DFT results

In the lab, Bi (R-3m) shows a Poisson's ratio of 0.33 (polycrystal, 295 K). Within LDA, simple cubic bismuth is found to have an elastic stiffness coefficient c44 of 5.80 GPa and a Voigt-Reuss-Hill Poisson ratio ν_VRH of 0.345.
In3PAsSb (P3m1) was studied in PBEsol (remark: doubtful), where its elastic stiffness coefficient c44 equals 21.68 GPa, its Voigt-Reuss-Hill Poisson ratio ν_VRH equals 0.322, its Vickers hardness (empirical model) equals 3.218 GPa, its longitudinal acoustic velocity (polycrystalline average) equals 3.872 km/s, its polycrystalline transverse sound velocity equals 1.986 km/s and its Debye temperature derived from elastic moduli equals 214.8 K.
SnZnO2 (No. 99) was studied in PBE+D3(BJ), where its elastic stiffness coefficient c44 equals -5.14 GPa.
When InP (F-43m) is measured, the Poisson's ratio is 0.36 and the longitudinal speed of sound is 5.16 km/s. When InP (cubic, F-43m) is measured, the Knoop hardness is 535 kgf/mm², or 5.25 GPa (298 K). When InP (zincblende, F-43m) is measured, the transverse speed of sound is 3.103 km/s (300 K, one of two shear modes) and the Debye temperature is 321 K (300 K). Within PET-OMAD-S+D3(BJ) (machine-learned potential), wurtzite indium phosphide is found to have an elastic stiffness coefficient c44 of 26.40 GPa, a Voigt-Reuss-Hill Poisson ratio ν_VRH of 0.310, a Vickers hardness (empirical model) of 4.564 GPa, a longitudinal acoustic velocity (polycrystalline average) of 4.736 km/s, a polycrystalline transverse sound velocity of 2.483 km/s and a Debye temperature derived from elastic moduli of 283.9 K.